Computed values

SnSi4C2Ge3 (Cm), [001] axis strained uniaxially by +1% / SevenNet-l3i5 (machine-learned potential) / average volume per atom: 17.7 Å³ per atom
intermetallic GdAuCu4Zn (Pnma) / PBE+U / theoretical band gap on the k-point mesh, which may exceed the true gap (0 if below 0.1 eV): 0.00 eV
Mo2S3Se (P3m1), [11-20]–[0001] shear strain: +1.2% / PBE+D3(BJ) / wavenumber of the lowest-lying optical phonon at the Brillouin zone centre (negative if imaginary): 34.31 cm-1
layered hexagonal ScN, wurtzite starting geometry / PBE0 / theoretical direct band gap: 3.058 eV; vs measured: ScN (rock-salt, Fm-3m): smallest direct gap = 2.1 eV
intermetallic Nb6AlBi (Pm-3) / LDA / formation energy per atom: -0.06 eV/atom
LuScZr2O7 (lutetium scandium zirconium oxide) (Imma) / PBEsol / average volume per atom: 12.2 Å³ per atom
cubic PbZrO3 / LDA / B0: 182 GPa; vs measured: PbZrO3 (orthorhombic (I), Pbam): bulk modulus = 154 GPa (K0' fixed at 4, Birch-Murnaghan fit, X-ray diffraction)
β-CrPO4 (Cmcm) / SCAN (remark: not the ground state) / direction-averaged hole mass mh (harmonic mean): 2.231 mₑ / max. atomic spin moment ms: 2.837 μB; vs measured: ordered moment = 2.55 μB (for Cr, 5 K, powder neutron diffraction)
Ga2AlPAs2 (Pm), biaxially strained by +2% in the (001) plane, cell otherwise fixed / PBEsol / direction-averaged hole mass mh (harmonic mean): 0.138 mₑ / elastic strain energy: 9.877 meV/atom / direction-averaged in-plane stress σip (positive for tension): 3.497 GPa
SnWO5 (tin tungsten oxide) (I4mm) / MACE-MPA-0 (machine-learned potential) (remark: without LO-TO splitting) / ω_max(Γ): 929 cm-1
NaCl-type LaSb / PBE / mean density of states in a window of roughly ±0.4 eV centred on EF: 0.197 states/eV per atom
marcasite-type FeSe2 (Pnnm) / PET-MAD-S 1.6 (machine-learned potential) / G_Hill: 90.79 GPa / polycrystalline Young's modulus (Hill): 216.3 GPa
LaIr3Si2 (P6/mmm), at 5 GPa / rev-vdW-DF2 / mean density of states in a window of roughly ±0.2 eV centred on EF: 0.235 states/eV per atom
RbAgF3 (rubidium silver fluoride) (I4/mcm) / SevenNet-0 (machine-learned potential) (remark: doubtful) / formation energy per atom: -1.84 eV/atom
YRu3Si2 (P6/mmm) / vdW-DF-cx / mean density of states in a window of roughly ±0.2 eV centred on EF: 0.975 states/eV per atom
ScGaN2 (scandium gallium nitride) (Cm) / revTPSS / theoretical direct band gap: 1.997 eV
Ba2PbNb3O9 (barium lead niobium oxide) (P4/mmm) / SevenNet-0 (machine-learned potential) / wavenumber of the lowest-lying optical phonon at the Brillouin zone centre (negative if imaginary): -30.31 cm-1
AgAlS2 (silver aluminum sulfide) (P3m1), [1-100] axis strained uniaxially by +1% / PBEsol / low-frequency dielectric constant: 20.3
NaO (sodium oxide) (P-62m) / RPBE+D3 / theoretical direct band gap: 2.387 eV
ZrW3Si8 (zirconium tungsten silicide) (Amm2) / PBEsol / average volume per atom: 14.5 Å³ per atom
MgZn3S4 (magnesium zinc sulfide) (P3m1) / PBEsol / low-frequency dielectric constant: 8.4
CaBi2Pb (P4/mmm) / WC / average volume per atom: 29.6 Å³ per atom
AgI (Fm-3m) / HSE06@PBE / theoretical bandgap: 1.76 eV; vs measured: AgI (P63mc): band gap = 2.8 eV
IrMoS4, sheet / PBE / mean density of states in a window of roughly ±0.2 eV centred on EF: 0.321 states/eV per atom / spin polarization near the Fermi level: 51.79 % / max. atomic spin moment ms: 0.613 μB